trigonal Co2Cu (No. 164)
functional: EAM (force field)
atomic volume: 11.4 A^3/atom

trigonal In4TeSeS2 (No. 156)
functional: rVV10
remark: doubtful
VRH shear modulus G: 13.62 GPa
isotropic Young's modulus in the Voigt–Reuss–Hill (VRH) scheme: 35.34 GPa
C11: 59.35 GPa
C12: 21.47 GPa
C13: 17.65 GPa
C33: 37.52 GPa

RbLaHf2S6 (P4/mmm)
functional: SevenNet-l3i5 (machine-learned potential)
lowest optical phonon frequency at Γ (imaginary shown as negative): -86.77 1/cm

rhombohedral ordered Sc0.6Al0.4N (No. 166), (0001) in-plane biaxial strain of -3%
functional: GGA-PBEsol
remark: doubtful: the gap is so narrow that the bands may be crossed or inverted
theoretical bandgap energy: 0.12 eV

TaNbMo2P4 (Amm2)
functional: r²SCAN
a-axis length: 3.276 Å
unit-cell parameter b: 6.492 Å
lattice parameter c: 11.39 Å
mass density: 8.082 g/cm³
average nearest-neighbor distance: 2.476 Å
shortest bond length from Nb to its first coordination sphere: 2.504 Å

Cd2ZnCl6, 2D form, biaxial in-plane strain ε = +2.4%
functional: DFT-LDA
average nearest-neighbor distance: 2.480 Å
z_max − z_min of the atomic positions: 2.710 Å
shortest bond length from Cl to its first coordination sphere: 2.444 Å
d_max from Cl to its first coordination shell: 2.604 Å

tetragonal SrPt2As2 (No. 129), uniaxial [100] strain of -1.5%
functional: GGA-PBE
atomic volume: 20.5 A^3/atom

rhombohedral CdMnSe2 (No. 166), (0001) in-plane biaxial strain of +1.2%
functional: MACE-MPA-0 (machine-learned potential)
strain energy: 1.924 meV per atom
average of the two in-plane principal stresses (tension taken as positive): 1.154 GPa

trigonal Au3InSn4 (No. 164)
functional: PET-MAD-S 1.6 (machine-learned potential)
remark: without LO-TO splitting
maximum zone-center phonon frequency (no LO-TO splitting): 149 1/cm

tetragonal Ba2RuSnO6 (No. 123)
functional: GGA-PBEsol
net magnetic moment μ: 0.20 μB/atom

cubic Sc3BBi (No. 221)
functional: GGA-PBEsol
density of states within about 0.2 eV of the Fermi energy: 0.530 states/eV per atom

InGaS2, sheet, -1.5% biaxial strain in its plane
functional: GGA-PBEsol
theoretical smallest valence-to-conduction band gap at the same k-point: 2.271 eV

Co2Ag (I4/mcm)
functional: GGA-PBEsol
E_form: 0.80 eV per atom

Nb2MnSi6 (C222)
functional: r²SCAN
net magnetic moment μ: 0.12 μB/atom

monoclinic PtVGeSi (No. 6), (001) in-plane biaxial strain of +1.5%
functional: GGA-PBEsol
atomic volume: 15.1 A^3/atom

monoclinic ordered Sb2S1.5Se1.5 (No. 6)
functional: HSE
theoretical bandgap energy: 1.43 eV
lab value: Sb2S1.5Se1.5 (alloy, Pnma): band gap = 1.33 eV (nanostructure, optical absorption)

hexagonal Hf2Mn3CuBi3 (No. 193)
functional: GGA-PBE
atomic volume: 20.0 A^3/atom

Na2HPO4 (P21), -0.5% uniaxial strain along [010]
functional: HSE06@PBE
theoretical smallest valence-to-conduction band gap at the same k-point: 6.909 eV

InGaSSe, 2D form, biaxial in-plane strain ε = -0.5%
functional: MS2
hole effective mass mh* harmonically averaged over directions: 0.300 m_e

monoclinic CrCoB8 (No. 12)
functional: GGA-PBE
density of states within about 0.2 eV of the Fermi energy: 0.332 states/eV per atom

rock-salt lead sulphide
functional: PBE+SOC
remark: without LO-TO splitting
maximum zone-center phonon frequency (no LO-TO splitting): 46 1/cm
lab value: highest zone-centre phonon = 65 cm⁻¹ (at 300 K)

Mg2ReB6 (P6/mmm)
functional: r²SCAN
remark: doubtful
density of states within about 0.2 eV of the Fermi energy: 0.289 states/eV per atom

1T-tin(IV) selenide
functional: GW (G0W0 from PBE)
theoretical smallest valence-to-conduction band gap at the same k-point: 1.304 eV
lab value: smallest direct gap = 1.62 eV (CdI2 type (C6), direct transition, optical absorption)

monoclinic Ti2TaVC4 (No. 12)
functional: PW91
remark: doubtful: it includes the strain energy of another functional's geometry
E_form: -0.76 eV per atom

rhombohedral caesium hexafluorobismuthate (No. 148)
functional: DFT-LDA
lowest optical phonon frequency at Γ (imaginary shown as negative): 80.03 1/cm
average electronic part of the relative permittivity: 2.583
n∞ (orientational average): 1.607
refractive index difference ne − no: 0.003

Au2Al2Se3Te (C2)
functional: mBJ
me*: 0.20 m_e

orthorhombic NiFe (No. 74)
functional: RPBE
remark: doubtful: it includes the strain energy of another functional's geometry
energy per atom referenced to the R-3m atomic arrangement: -39.45 meV per atom

ZrTiN2 (C2/m), -3% uniaxial strain along [001]
functional: GGA-PBEsol
density of states within about 0.4 eV of the Fermi energy: 0.375 states/eV per atom
strain energy: 12.10 meV per atom
axial stress under uniaxial loading (tensile positive): -12.20 GPa

silicon(IV) selenide, 2D form
functional: r²SCAN
average in-plane Young's modulus of the sheet: 97.56 N/m

hexagonal Cs2YAsSe (No. 187)
functional: r²SCAN
remark: doubtful
hole effective mass mh* harmonically averaged over directions: 1.292 m_e

tetragonal aluminum orthovanadate (No. 119)
functional: GW (G0W0 from PBE)
theoretical bandgap energy: 1.61 eV

TaReS2Se2 (P3m1)
functional: PBE+D3(BJ)
E_form: -0.64 eV per atom